Simulation summary

Formula & Symmetry & System & Theory & Remark & Result & experiment \\
\hline
P2Ru2Y & Fmmm, no. 69 & - & hybrid DFT (HSE06) & - & density of states N(E) averaged over approximately EF ± 0.4 eV 0.263 states/eV per atom & - \\
C3Hf2NV2 & Pmmm, no. 47 & - & MS-PBEl & - & formation energy per atom -0.74 eV atom⁻¹ & - \\
BaBr2O4 & Ccce, no. 68 & - & MACE-MPA-0+D3(BJ) (machine-learned potential) & - & volume per atom 20.6 Å³ per atom & - \\
HfS3 & P21/m & +1% uniaxial strain along [100] & HSE06+D3 & - & frequency of the lowest Γ-point optical mode (negative values denote imaginary frequencies) 68.38 cm⁻¹ & - \\
Bi3BrO4 & P4/mmm, no. 123 & - & r2SCAN+D4 & without LO-TO splitting & ω_max(Γ) 508 cm⁻¹ & - \\
PdIn & Pm-3m & +2.25% uniaxial strain along [111], other dimensions held & LAK & - & theoretical energy band gap 0.00 eV & unstrained PdIn (B2, Pm-3m): band gap = 0 eV (a metal, no gap) \\
PbGeO4 & P21/c & - & hybrid DFT (HSE06) & - & formation energy per atom -1.06 eV atom⁻¹ & - \\
CaSi3Zn & I4mm, no. 107 & - & N12 & - & formation energy per atom -0.17 eV atom⁻¹ & - \\
CdInScSe3 & Cmcm, no. 63 & - & MACE-MPA-0 (machine-learned potential) & - & frequency of the lowest Γ-point optical mode (negative values denote imaginary frequencies) -33.82 cm⁻¹ & - \\
Pb3SSnTe3 & R3m, no. 160 & +2% uniaxial strain along [0001] & hybrid DFT (HSE06) & - & mean lateral strain ε_lat -0.481 % & - \\
AlTa2 & I4/mmm, no. 139 & - & OFR2 & - & volume per atom 17.1 Å³ per atom & - \\
Co8N & Fm-3m, no. 225 & - & MACE-MPA-0 (machine-learned potential) & - & incompressibility 185 GPa & - \\
BiCu2Sn4 & R-3m, no. 166 & - & r2SCAN+SOC & - & volume per atom 24.2 Å³ per atom & - \\
ISbZn & Cmcm, no. 63 & - & rVV10 & - & volume per atom 34.8 Å³ per atom & - \\
Ag4Co & I4/m, no. 87 & - & BEEF-vdW & - & density of states N(E) averaged over approximately EF ± 0.2 eV 0.656 states/eV per atom; spin polarization near EF -58.50 %; maximum atom-resolved spin moment 1.819 μB & - \\
Cu4MgTa & F-43m, no. 216 & - & EAM (force field) & - & incompressibility 101 GPa & - \\
Bi2MgTe4 & R-3m, no. 166 & +1.2% shear strain between [0001] and [1-100] & GFN1-xTB (tight binding) & without LO-TO splitting & ω_max(Γ) 249 cm⁻¹ & - \\
BPt2 & P4/mmm, no. 123 & - & DFT-PBEsol & - & incompressibility 281 GPa & - \\
Mg2GeO4 & Fd-3m & +1.2% uniaxial strain along [001] & DFT-PBEsol & - & energy relative to the unstrained structure 0.812 meV/atom; σ (uniaxial, tension positive) 2.529 GPa & - \\
InSb2Ti6 & P-62m, no. 189 & - & r2SCAN-L & doubtful: it includes the strain energy of another functional's geometry & formation energy per atom -0.28 eV atom⁻¹ & - \\
2H β-gallium(II) selenide & - & +2% biaxial strain in the (10-10) plane & HSE06+D3 & - & volume per atom 26.0 Å³ per atom & unstrained GaSe (P63/mmc): volume = 24.13 Å³/atom (diffraction) \\
Cs2S2Se & Cmc21, no. 36 & - & DFT-PBEsol & - & incompressibility 14 GPa & - \\
Ag2Cu3Ta & P4mm, no. 99 & - & MACE-MPA-0 (machine-learned potential) & - & formation energy per atom 0.14 eV atom⁻¹ & - \\
BaCu2GeS4 & P3121 & at 2 GPa & DFT (r2SCAN) & - & frequency of the lowest Γ-point optical mode (negative values denote imaginary frequencies) 48.94 cm⁻¹; average high-frequency dielectric constant 7.043; directionally averaged long-wavelength refractive index 2.654 & - \\
magnesium boron nitride & P4/mmm, no. 123 & - & PET-OMat-S (machine-learned potential) & - & polycrystalline shear modulus in the Voigt-Reuss-Hill approximation 54.80 GPa; VRH-averaged elastic modulus E 141.1 GPa; elastic modulus C11 243.6 GPa; elastic modulus C12 27.93 GPa; elastic modulus C13 56.55 GPa; elastic modulus C33 226.8 GPa & - \\
Cd2Zn & C2/m, no. 12 & - & hybrid DFT (HSE06) & - & incompressibility 50 GPa & - \\
Ti3MoRu2 & P4/mmm & - & DFT (LDA) & - & density of states N(E) averaged over approximately EF ± 0.2 eV 0.704 states/eV per atom & - \\
Mg4RhNi & I422 & - & OFR2 & - & density of states N(E) averaged over approximately EF ± 0.4 eV 0.465 states/eV per atom & - \\
Ba4S2SeTe & Pmmm, no. 47 & - & DFT-PBEsol & - & average high-frequency dielectric constant 5.481; directionally averaged long-wavelength refractive index 2.341 & - \\
AgCsH2I4 & I422, no. 97 & on the lattice of CsKH2I4 & DFT-PBEsol & - & theoretical smallest direct gap 0.844 eV & - \\
Ba3OS3SeSi & R3m, no. 160 & - & hybrid DFT (HSE06) & doubtful: it includes the strain energy of another functional's geometry & mixing enthalpy with respect to R3m Ba3SiS4O and R3m Ba3SiSe4O -7.295 meV/atom & - \\
Cu2Se2SiSrTe2 & C2, no. 5 & - & DFT-PBEsol & - & incompressibility 34 GPa & - \\